DFT results

At the r²SCAN level, an As substitutional on O in α-AgAlO2 (substituted fraction x = 1/14) shows a calculated widest DOS gap near the Fermi level EF of 0.396 eV and a calculated energy gap between occupied and unoccupied states of 0.000 eV. Experiment gives undoped AgAlO2 (3-layer polytype, R-3m) a band gap of 3.2 eV (powder, diffuse reflectance).
According to HISS, In7 N1 P6 [Cm] has a calculated widest DOS gap near the Fermi level EF of 0.882 eV and a calculated energy gap between occupied and unoccupied states of 0.882 eV.
According to HSE, Mg3AlCd17Te21 [Cm] has a calculated widest DOS gap near the Fermi level EF of 1.231 eV and a calculated energy gap between occupied and unoccupied states of 0.000 eV.
At the r²SCAN level, a Co substitutional on Rh in Ac1 H6 Rh1 [R-3m] (substituted fraction x = 1/4) shows a calculated widest DOS gap near the Fermi level EF of 2.144 eV and a calculated energy gap between occupied and unoccupied states of 2.144 eV.